First-principles data

InGa$_{3}$S$_{6}$ [P2$_{1}$, no. 4]
functional: r²SCAN+rVV10
magnetic moment per atom: 0.00 μB per atom

ZnHfO$_{3}$ [Pc, no. 7]
functional: r²SCAN
density: 8.60 g/cc
formation energy with respect to competing phases: 73 meV atom⁻¹
cohesive energy of the solid: 6.13 eV per atom

anti-Ruddlesden–Popper Ca4As2O [I4/mmm]
functional: r²SCAN+rVV10
bulk elastic modulus: 64 GPa

Cs$_{2}$Pb$_{5}$B$_{4}$Se$_{12}$ [P1, no. 1]
functional: HSE06
calculated minimum direct band gap: 1.90 eV
calculated band-gap energy (incl. SOC): 1.47 eV

NbMn$_{3}$Ir$_{5}$ [R3, no. 146]
functional: LDA
spin-spiral twist rate from the generalised Bloch theorem: 161 ° per nm

Au$_{5}$BO$_{4}$ [P2$_{1}$/c, no. 14]
functional: r²SCAN
E$_{form}$: -0.63 eV per atom

LiO2 [Fdd2], no spin
functional: r²SCAN
V/N: 8.6 Å^3/atom
lab value: LiO2 (Fm-3m): volume 8.59 Å³/atom (diffraction)

(010) NbOBr$_{2}$F surface [Imm2, no. 44]
functional: r²SCAN+rVV10
valence band maximum below the vacuum level: 7.43 eV

Cr$_{2}$Si [Pnma, no. 62]
functional: r²SCAN
density: 5.50 g/cc
cohesive energy of the solid: 3.99 eV per atom
density of states at the Fermi energy: 0.501 per eV per atom

Tl$_{6}$IrO$_{12}$ [R$\bar{3}$, no. 148]
functional: r²SCAN
shear modulus μ: 43 GPa
elastic modulus (E): 117 GPa

Hf2MnAl3 [R-3m], (10-11) surface
functional: r²SCAN
surface formation energy: 1.86 J/m^2

Li$_{2}$HfTeO$_{6}$ [R3, no. 146]
functional: r²SCAN+rVV10
V/N: 10.5 Å^3/atom